Simulation summary

Within r²SCAN, orthorhombic Ti5W3In2 in Cmmm, orthorhombic is found to have a volumetric mass density of 9.91 g/cm^3, a formation energy with respect to competing phases of 39 meV atom⁻¹, an energy of cohesion of 5.36 eV per atom and a Fermi-level density of states of 0.67 per eV per atom. Within HSE06, monoclinic Ti2OsO6 in P21/c, monoclinic is found to have an average altermagnetic splitting ⟨ΔE⟩ from HSE06 of 0.099 eV. Within r²SCAN, hexagonal MnPd5 in P6/mmm, hexagonal is found to have a volumetric mass density of 9.60 g/cm^3, a formation energy with respect to competing phases of 321 meV atom⁻¹, an energy of cohesion of 3.89 eV per atom and a Fermi-level density of states of 0.80 per eV per atom. Within GGA-PBEsol, rhombohedral K12Ti13Te26 in R-3, rhombohedral (remark: the magnetic order is undecided) is found to have a max. atomic moment of 0.81 μB, a magnetization of 0.09 T, an absolute value of the spin polarization at EF of 58 % and an E(lowest non-FM order) − E(FM) of 0.0 meV per magnetic atom. triclinic CuFeSe2 in P1, triclinic was studied in r2SCAN+rVV10, where its shear modulus equals 19 GPa and its elastic modulus equals 54 GPa. Within r²SCAN, tetragonal Ni3PdPt2 in P4/mmm, tetragonal is found to have a compression modulus of 220 GPa. monoclinic FePtSi2 in P21/m, monoclinic was studied in r²SCAN, where its formation energy with respect to competing phases equals -13 meV atom⁻¹. hexagonal FeRu2B in P-6m2, hexagonal was studied in r²SCAN, where its volumetric mass density equals 9.59 g/cm^3, its energy of cohesion equals 5.92 eV per atom and its Fermi-level density of states equals 0.53 per eV per atom. Within r2SCAN+rVV10, Ba2Bi2OSe4 in P21/m is found to have a calculated band gap Eg of 0.9 eV. Within r2SCAN+rVV10, Y2Mn2Te5 in C2/m is found to have a volumetric mass density of 5.17 g/cm^3, a formation energy with respect to competing phases of 63 meV atom⁻¹ and an energy of cohesion of 4.25 eV per atom. Within r2SCAN+U, CuPdO2 in Pmna is found to have an energy lowering from the most stable collinear to a spiral spin structure of 0.0 meV per magnetic atom, a turn angle per unit length of the magnetic spiral of 0 ° per nm, an angle away from parallel or antiparallel alignment for the spiral's nearest rotating spins of 0.00 degrees and a share of the cost of twisting the spins removed by exchange frustration of 45 %. monoclinic La2NiO3(O2) in Cc, monoclinic was studied in r2SCAN+U, where its volumetric mass density equals 6.71 g/cm^3 and its formation energy with respect to competing phases equals 110 meV atom⁻¹. Zr7C2 in P63/mmc was studied in r²SCAN, where its average volume per atom equals 19 Å³/atom. Within r2SCAN+U, cubic KSrTiOsO6 in F-43m, cubic is found to have a compression modulus of 193 GPa. In experiments on YH2 (Fm-3m), the volume is 12.02 Å³/atom (diffraction) and the formation enthalpy is -54 kcal/mol (298.15 K). Within GGA-PBEsol, δ-YH2 (compare: elements) is found to have a PBEsol equilibrium volume of 11.40 Å³/atom and a PBEsol formation energy of -0.791 eV per atom. monoclinic Ba4Bi2O9 in P21/c, monoclinic was studied in HSE06, where its calculated smallest valence-to-conduction band separation at the same k-point equals 1.68 eV.